DFT results

Rb2Mn3O4 (C2/c) by the RPA on the spins' coupling (on r2SCAN+U's orbitals) → lead of parallel spins by the RPA -132 meV per magnetic atom
super-tetragonal BiFeO3 by the RPA on the spins' coupling (on r2SCAN+U's orbitals) → lead of parallel spins by the RPA -133 meV per magnetic atom, coupling across one anion by the RPA -33.2 meV
NaSbI4 (C2/m) by diffusion Monte Carlo on cohesion (with LDA's fixed nodes, against r2SCAN+rVV10) → correction by diffusion Monte Carlo to the cohesive energy -0.11 eV per atom
(111)-oriented TcNi7 surface (Fm-3m) by r2SCAN meta-GGA → surface energy 2.13 J/m²
Co4Ga3Sn (R-3m), (0001) surface by r2SCAN meta-GGA → surface energy 1.24 J/m²
LaCuO3 (Pm-3m) by G₀W₀@HSE06 → least direct gap within one spin by G0W0 from HSE06 2.85 eV, splitting of the conduction edge between the spins by G0W0 from HSE06 0.00 eV, band gap by G0W0 from HSE06 2.08 eV, splitting of the valence edge between the spins by G0W0 from HSE06 0.00 eV
Ta3W13 (Amm2) by r2SCAN meta-GGA → shear modulus 139 GPa, Young's modulus 362 GPa
Mg8PdPt2 (Immm) by r2SCAN meta-GGA → formation energy -0.56 eV per atom
Mn2FeNbO6 (R3) by r2SCAN+U → magnetisation with spins free to turn 0.00 T, lead of the lowest order, collinear or not, over parallel spins 73 meV per magnetic atom
RbNiAs (P4/nmm), double counting: fixed, bands: pbesol, kelvin: 600 by PBEsol+DMFT at 600 K with a fixed double counting, paramagnetic → paramagnet's gap by DMFT 0.0 eV, mass enhancement by DMFT 1.17, electronic heat capacity coefficient γ by DMFT, per formula unit 6.9 mJ/(mol K²), lasting local moment by DMFT 0.07 μB, instantaneous local moment by DMFT 1.015 μB
(11-1)-oriented KTlSiSe3 surface (C2/m) by r2SCAN meta-GGA → surface energy 0.12 J/m²
ThNi2 (P6/mmm) by r2SCAN meta-GGA → formation energy -0.37 eV per atom
V4GaSnC2 (P-6m2) by r2SCAN meta-GGA → bulk modulus 165 GPa
ordered Mg0.25Zn0.75O (Cm) by r2SCAN meta-GGA → volume 11.8 Å³ per atom
Cs2CeCl6 (P-3m1) by r2SCAN meta-GGA → shear modulus 7 GPa, Young's modulus 18 GPa
BiInO4 (Cmmm) by r2SCAN meta-GGA → shear modulus 65 GPa, Young's modulus 172 GPa
α-Ga4GeO8 (C2/m) by the RPA on the volume (on r2SCAN's orbitals) → volume by the RPA 10.82 Å³ per atom; vs measured: volume 10.84 Å³/atom (diffraction)
(010)-oriented Tl2S3 surface (Cc) by r2SCAN+rVV10 → ionization energy 4.31 eV
(201)-oriented Mo3B2 surface (P4/mbm) by r2SCAN meta-GGA → work function 4.69 eV
RbNaZrS3 (C2/c) by diffusion Monte Carlo on cohesion (with LDA's fixed nodes, against r2SCAN+rVV10) → correction by diffusion Monte Carlo to the cohesive energy -0.13 eV per atom
Ti6PtZn (Pm-3) by r2SCAN meta-GGA → formation energy -0.40 eV per atom
(118)-oriented r-TiAl2 surface by r2SCAN meta-GGA → surface energy 1.76 J/m²
(10-17)-oriented Mn12Ge5 surface (R32) by r2SCAN meta-GGA → surface energy 1.40 J/m²
Fe2Al3Si (Fd-3m) by r2SCAN meta-GGA → density 4.75 g/cm³, energy above competing phases 8 meV/atom, cohesive energy 4.38 eV/atom, states at Fermi level 0.32 per eV per atom